rhombohedral In1 S2 Y1 [R-3m] by PBEsol => bulk modulus 48 GPa
Al4ZrSiO10 [Amm2] by PBEsol => mean electronic relative permittivity 3.454, long-wavelength refractive index (mean over directions) 1.859
orthorhombic Ba2 Ge1 Zn1 [Amm2] by PBEsol+D3(BJ) => formation energy -0.39 eV/atom
rhombohedral Al1 Cd1 Sb1 Se1 [R3m] by r2SCAN => highest zone-centre vibration of the computed cell 340.7 cm⁻¹
orthorhombic Co3 Mn2 Tl1 [Cmmm], on the lattice of Mn2Co3Al by r2SCAN => density of states within about 0.2 eV of the Fermi level 0.694 states/eV per atom, spin polarisation near the Fermi level 15.40 %, largest spin moment on one atom 3.068 μB
SrO4Cl2 [Ccce] by rVV10 => volume 16.0 Å³/atom [measured: volume = 16.28 Å³/atom (293 K, diffraction)]
monoclinic Be2 Cd1 Se4 Zn1 [Pm] by r2SCAN => lowest optical phonon at the zone centre (negative if imaginary) 50.93 cm⁻¹, mean electronic relative permittivity 6.073, long-wavelength refractive index (mean over directions) 2.464
CdIn2SeTe3 [P1] by evGW0@r²SCAN => calculated band gap 1.81 eV
IrCuAl4 [R-3m] by r2SCAN => resistivity times mean free path, ρλ (along c) 14.42 10⁻¹⁶ Ω m²
tetragonal Al2 K1 Li1 Si2 [P4mm] by PBEsol => volume 22.5 Å³/atom
tetragonal Ni2 Si2 Zr1 [I4/mmm], +0.75% uniaxial strain along [001] by r2SCAN => lattice constant a 3.740 Å, lattice constant c 9.714 Å, density 6.472 g/cm³, mean distance to the nearest neighbour 2.383 Å, shortest distance from Zr to its first shell of neighbours 2.891 Å, longest distance from Zr to its first shell of neighbours 3.065 Å [measured: unstrained Ni2 Si2 Zr1 (I4/mmm): a = 3.75, c = 9.68 Å (diffraction)]
trigonal Cl1 Ir1 O1 [P3m1] by N12 => calculated band gap 0.77 eV
Mo2Ti3Mn [R-3m], on the lattice of Ta2Ti3Mn by r2SCAN => density of states within about 0.2 eV of the Fermi level 0.960 states/eV per atom
trigonal Co1 Cu1 Ni1 [P3m1] by r2SCAN => magnetic moment 0.84 μB/atom
AgAuCuZn [Pmmm] by rev-vdW-DF2 => formation energy -0.09 eV/atom
hexagonal Hf1 O1 Sc2 [P63/mmc] by HSE06 => volume 17.2 Å³/atom
trigonal Nb1 S1 Se3 W1 [P3m1], at 8 GPa by HSE06+D3(BJ) => calculated band gap 0.00 eV
hexagonal Pt1 Rh1 Ti2 Zn2 [P-6m2] by r2SCAN (remark: without LO-TO splitting) => highest zone-center phonon 286 cm-1
MnCd3O4 [Pmmm], on the lattice of MgCd3O4 by r2SCAN => mean distance to the nearest neighbour 2.266 Å, mean distance from the Mn site to its 6 nearest neighbours 2.247 Å
monoclinic Cl2 Hf1 I4 Rb2 [C2/m], +1% uniaxial strain along [100] by r2SCAN => volume 38.8 Å³/atom
trigonal Cd1 F6 K1 Sc1 [P312] by r²SCANh => calculated band gap 7.03 eV
triclinic F4 In1 Lu3 O4 [P1] by HSE06 (remark: doubtful: it includes the strain energy of another functional's geometry) => energy of mixing from InOF and LuOF in the P21/c structure 12.11 meV/atom
tetragonal Al1 Ga1 Pt2 [I4/mmm] by HISS => calculated band gap 0.00 eV
tetragonal Ba4 P1 Sn1 [P4/mmm], on the lattice of Sr4SnP by r2SCAN => mean distance to the nearest neighbour 3.248 Å, mean distance from the Ba site to its 10 nearest neighbours 3.613 Å